{"formula": "monoclinic Mo1 Pt2 S8 Sn1", "sg": "Cm", "xc": "LDA", "remark": "doubtful: the average over energy may be far from the value at the Fermi level itself, and can even change the other way", "density of states within about 0.4 eV of the Fermi level [states/eV per atom]": 0.324}
{"formula": "β-Ge3N4", "sg": "P63/m", "case": "+3% biaxial strain in the (0001) plane", "xc": "GGA-PBE", "lowest optical phonon at the zone centre (negative if imaginary) [cm⁻¹]": 106.3}
{"formula": "monoclinic Ga1 In1 P2", "sg": "C2/m", "xc": "GGA-PBE", "density of states within about 0.2 eV of the Fermi level [states/eV per atom]": 0.566, "mean Fermi velocity [10⁵ m/s]": 6.529}
{"formula": "AgCd", "sg": "Pm-3m", "xc": "PBE+D3(BJ)", "density of states within about 0.2 eV of the Fermi level [states/eV per atom]": 0.251, "mean Fermi velocity [10⁵ m/s]": 14.57}
{"formula": "orthorhombic Au3 La2 Sb1", "sg": "Pmm2", "xc": "GGA-PBE", "computed band gap [eV]": 0.00}
{"formula": "tetragonal B5 C1 Ce1", "sg": "P4mm", "xc": "MACE-MPA-0 (machine-learned potential)", "elastic constant C44 [GPa]": 80.63}
{"formula": "monoclinic Cu1 Ta1", "sg": "C2/m", "case": "under uniaxial strain of -0.5% in the [100] direction", "xc": "ADP (force field)", "remark": "doubtful: it relaxed to a cell whose proportions differ from the given one's by over 8%", "volume [Å³ per atom]": 16.3}
{"formula": "xenotime-type scandium phosphate", "xc": "GGA-PBE", "remark": "doubtful", "hole mass (harmonic mean over directions) [m_e]": 2.465}
{"formula": "ZrS2", "sg": "P21/c", "xc": "GGA-PBEsol", "volume [Å³ per atom]": 19.8}
{"formula": "rutile MgF2", "sg": "P42/mnm", "xc": "HSE06", "computed smallest direct gap [eV]": 9.093, "observed": "optical gap 11.8 eV (single crystal)"}
{"formula": "GeBi2Te4", "sg": "R3m", "xc": "rev-vdW-DF2", "remark": "doubtful: it includes the strain energy of another functional's geometry", "energy of formation [eV per atom]": -0.18, "observed": "GeBi2Te4 (alloy, R-3m): formation enthalpy -114 kJ/mol, or -0.1688 eV/atom (quantitative DTA)"}
{"formula": "TiSiO4", "sg": "Cmmm", "case": "-0.75% uniaxial strain along [100]", "xc": "MACE-MPA-0+D3(BJ) (machine-learned potential)", "energy relative to the unstrained cell [meV/atom]": 0.700, "uniaxial stress, positive in tension [GPa]": -3.300}